Task: estimate the PET-MAD-S 1.6 (machine-learned potential) result for MoSiGe (P3212, #153).
Answer: volume 14 Å³ per atom

Task: estimate the MACE-MPA-0 (machine-learned potential) result for Ti5Cr (Cmmm, #65).
Answer: volume 16 Å³ per atom

Q: What does HSE12s give for Nb3Mo2VC2N4 (Cm, #8)?
A: The volume is 10 Å³ per atom.

Q: What does r2SCAN-L give for Hf4CrAlN2 (P-6m2) (remark: doubtful)?
A: The volume is 15 Å³ per atom.

Q: What does r²SCAN give for BaCa2CuSi2O8 (P-3m1, #164)?
A: The volume is 12 Å³ per atom.

Task: estimate the r²SCAN result for MgCu3 (Pmmn, #59).
Answer: volume 13 Å³ per atom

Task: estimate the GGA-PBEsol result for Sn2Pb6Se6TeS (Imm2, #44).
Answer: volume 28 Å³ per atom

Q: What does PET-MAD-S 1.6 (machine-learned potential) give for Nb3Al2 (P4/mbm, #127)?
A: The volume is 17 Å³ per atom.

Task: estimate the r²SCAN result for wurtz-stannite Cu2ZnGeSe4.
Answer: volume 22 Å³ per atom
Measurements on Cu2ZnGeSe4 (I-42m) find a volume of 21.73 Å³/atom (diffraction).

Task: estimate the HSE result for Na2LaInSe4 (P2/m, #10).
Answer: volume 26 Å³ per atom

Q: What does r²SCAN give for TaWIrRh5 (Amm2, #38)?
A: The volume is 14 Å³ per atom.

Task: estimate the PBEsol+D3 result for Al2NP (R3m, #160) (biaxially strained by -0.8% in the (10-10) plane).
Answer: volume 15 Å³ per atom

Task: estimate the r²SCAN result for half-Heusler LiInSn (F-43m).
Answer: volume 25 Å³ per atom
As measured, it has a volume of 24.80 Å³/atom (diffraction).

Q: What does GGA-PBEsol give for LaNiPtSn2 (P4/nmm, #129)?
A: The volume is 21 Å³ per atom.

Task: estimate the GGA-PBEsol result for V3PdN (Pm-3m, #221).
Answer: volume 12 Å³ per atom

Task: estimate the SevenNet-l3i5 (machine-learned potential) result for CdHgS2 (R3m, #160) (biaxially strained by -0.75% in the (10-10) plane).
Answer: volume 27 Å³ per atom